Calculated properties

SevenNet-0 (machine-learned potential) predicts that Zn3Mg2Se4Te (Imm2) (remark: without LO-TO splitting) has a highest zone-center phonon of 288 cm⁻¹.
PET-MAD-S 1.6 (machine-learned potential) predicts that Ga4MgP4S (R3m) has a formation energy of -0.71 eV per atom.
PET-OMAD-S (machine-learned potential) gives PbW6Ge2P3 (Cmm2) a shear modulus (Hill average) of 108.5 GPa, a Young's modulus (Hill average) of 264.7 GPa, a highest zone-centre vibration of the computed cell of 391.5 cm⁻¹, an energy of mixing from W2GeP and W2PbP in the P4mm structure of 85.70 meV/atom, a Poisson's ratio (Hill average) of 0.220 and a longitudinal speed of sound in a polycrystal of 4.704 km/s.
r²SCAN predicts that CaMgAgEu (F-43m) (remark: not the ground state) has a density of states within about 0.2 eV of the Fermi level of 1.067 states/eV per atom, a mean Fermi velocity of 3.794 10⁵ m/s, a spin polarisation near the Fermi level of 20.05 %, a shear modulus (Hill average) of 13.27 GPa, a Young's modulus (Hill average) of 34.65 GPa and an elastic constant C11 of 39.96 GPa.
PET-OMAD-S+D3(BJ) (machine-learned potential) predicts that Al5In2Sb4As3 (R3m) has a volume of 27.0 Å³ per atom.
SevenNet-l3i5 (machine-learned potential) gives ScLa3O (Pm-3m) (remark: without LO-TO splitting) a highest zone-center phonon of 257 cm⁻¹.
GGA-PBEsol predicts that MgCdSi2P4 (I-4) (+2.4% biaxial strain in the (001) plane, other dimensions held) has an energy relative to the unstrained cell of 12.72 meV/atom and a mean in-plane stress, positive in tension of 3.874 GPa.
SOGGA11 gives LiRbGeF6 (P312) a mean electronic relative permittivity of 1.831, a long-wavelength refractive index (mean over directions) of 1.353 and a birefringence (extraordinary less ordinary index) of -0.004.
r²SCAN gives SrAu2Ga (R-3m) a formation energy of -0.61 eV per atom.
GGA-PBEsol predicts that Ge2Sn7C (R3m) has a lowest optical phonon at the zone centre (negative if imaginary) of 26.93 cm⁻¹.
HSE gives AuCaSr2 (Amm2) a theoretical band gap of 0.00 eV.
HSE predicts that VCu2RbS4 (Ama2) has a volume of 23.8 Å³ per atom. Experiment gives VCu2RbS4 (Ama2) a volume of 22.71 Å³/atom (293 K, diffraction).
GGA-PBEsol gives Co6N (P-31m) an elastic constant C13 of 170.8 GPa, an elastic constant C33 of 376.9 GPa, an elastic constant C44 of 97.66 GPa, a largest spin moment on one atom of 1.352 μB, a Poisson's ratio (Hill average) of 0.316 and a longitudinal speed of sound in a polycrystal of 6.437 km/s.
HSEsol predicts that ZnTi4 (I4/mmm) (remark: doubtful: it relaxed to a cell whose proportions differ from the given one's by over 8%) has a theoretical band gap of 0.00 eV.
r²SCAN predicts that δ-Pd2Al3 (P-3m1) (at 3 GPa) has a volume of 15.6 Å³ per atom.
HSE gives Bi2RbTlS4 (C2) a lowest optical phonon at the zone centre (negative if imaginary) of 29.07 cm⁻¹.
GGA-PBEsol predicts that TiIr7 (Fm-3m) has a phonon-limited resistivity at 300 K of 7.9 μΩ cm.
HSE gives Sn3Mg (Pm-3m) (remark: doubtful) a density of states within about 0.2 eV of the Fermi level of 0.438 states/eV per atom and a mean Fermi velocity of 9.555 10⁵ m/s.
r²SCAN gives ZnCu2SiSe2Te2 (Fmm2) (-2% strain applied along the [001] axis) a volume of 23.7 Å³ per atom.
GW (G0W0 from HSE06) predicts that Zn2HgCdS4 (Cm) has a theoretical smallest direct gap of 2.342 eV.
GGA-PBEsol predicts that CdAg4 (Immm) (fixed Ag4Zn cell) has a density of states within about 0.2 eV of the Fermi level of 0.266 states/eV per atom.
HSE gives Mg2SSe (P-4m2) a theoretical band gap of 1.56 eV.
r²SCAN gives HfHgAg2STe3 (Cm) a density of 6.718 g/cm³, a mean distance to the nearest neighbour of 2.603 Å, a lattice constant a of 8.872 Å, a lattice constant b of 8.976 Å, a lattice constant c of 7.590 Å and a β of the conventional cell of 124.3 °.
LDA predicts that B2NSb (R3m) has a volume of 11.6 Å³ per atom.